- wurtzite BP, -1% biaxial strain in the (0001) plane: DFT-PBE volume 11.5 Å³/atom [lab value: unstrained BP (F-43m): volume = 11.68 Å³/atom (diffraction)]